Compound; Space group; System; Theory; Remark; Theoretical Eg [eV]; measured
CaMgAsBr; Pmm2, no. 25; -; HSE06; -; 1.72; -
CoNiCu; Imm2, no. 44; +3.6% shear, axes [010] and [100]; PBEsol; -; 0.00; -
K2ClBr; R-3m, no. 166; +2.25% (0001) biaxial strain; HSE06@PBE; -; 5.82; -
rhombohedral CrBr3; -; -; HSE06; -; 2.84; optical gap = 1.48 eV (1.6 K, photoluminescence)
NaLaHf2O6; P4/mmm, no. 123; -; optB88-vdW; -; 3.61; -
VGe2Sb; P3m1, no. 156; pressure: 2 GPa; r2SCAN+D3(BJ); -; 0.00; -
AsSbSeTe2; R3m, no. 160; -; r2SCAN0; doubtful: the step to a band edge, which was taken from another method's bands, may not hold here; 0.82; -
TaSTe; F-43m, no. 216; lattice fixed to that of ReSTe; PBE; -; 0.00; -
PbSnO3; P4mm; -; HSEsol; -; 2.26; PbSnO3 (Fd-3m): band gap = 2.8 eV (powder, UV-vis diffuse reflectance)
La2FeAlO6; P4/mmm; -; RPBE; -; 0.00; -
Ti2TaMoSe8; Pmm2, no. 25; -1.2% (010) biaxial strain; rev-vdW-DF2; -; 0.00; -
LuIn2GaO6; P-6m2, no. 187; -; HSE06; -; 2.94; -
MgCdSn4O6; P3m1, no. 156; lattice fixed to that of MgCdZn4O6; PBEsol; -; 0.00; -
Sr2AlTaO6; P4/mmm, no. 123; pressure: 4 GPa; HSE06@PBE; -; 2.92; -
2H-WS2; P63/mmc, no. 194; -0.75% uniaxial strain parallel to [11-20]; HSE06@PBE; -; 1.48; WS2 (layered van der Waals crystal, P63/mmc): band gap = 1.4 eV (300 K, ionic liquid-gated ambipolar transistor transfer curves)
SrO2; I4/mmm, no. 139; -; GW (G0W0 from PBE); -; 5.08; -
rutile-type ZrO2; -; -; WC; -; 3.65; ZrO2 (phase not stated): band gap = 5.7 eV (approximate)
HfZrSe4; Pmmn, no. 59; -; PBE; -; 0.28; -
Hf2SiN4; Fd-3m; +1% biaxial strain in the (111) plane; r2SCAN; -; 0.00; -
TaPtAs2I2; Pm, no. 6; -; PBE+D3(BJ); -; 0.00; -
HfTi3O8; C2/m, no. 12; -0.8% uniaxial strain parallel to [001]; HSE06+D3(BJ)-ATM; -; 3.43; -
MgZnO2; R-3m, no. 166; +0.75% (0001) biaxial strain; PBEsol; -; 2.13; Mg0.5Zn0.5O (alloy): band gap = 4.5 eV (film, metastable solid solution)
GeSiO4; P321, no. 150; -; LDA; -; 3.81; -
Au7Ag; Pmmm, no. 47; +0.75% uniaxial strain parallel to [001]; PBEsol; -; 0.00; -
Na4SSe; P4/mmm, no. 123; -2% (001) biaxial strain; PBE0@PBE; -; 3.92; -
SiGe; P-6m2; -0.8% biaxial strain in the (0001) plane; PBE; -; 0.29; Si0.5Ge0.5 (alloy, amorphous): optical gap = 1.43 eV (film, hydrogenated a-Si,Ge:H, about 50 at.% Ge, magnetron sputtered, Tauc plot)
ScTaGa2As2; F222, no. 22; ε_biax = +1.5% in the (100) plane, all other strains zero; PBEsol; -; 0.00; -
ZrSn3C4; P-43m; +0.5% uniaxial strain along [001]; HSE06@PBE; -; 2.68; -
Pt2AuAg; P2/m; +1.5% biaxial strain in the (001) plane; PBE; -; 0.00; -
CuAu-ordered AlGaN2; P-4m2; -; HSE06@PBE; -; 4.41; -
Pb2ZrSnO6; P4/mmm; -; HSE06@PBE; -; 3.57; -
GeBi2Sb2Te7; P-3m1; +1.5% uniaxial strain along [11-20]; HSE06@PBE; doubtful: the step to a band edge, which was taken from another method's bands, may not hold here; 0.36; -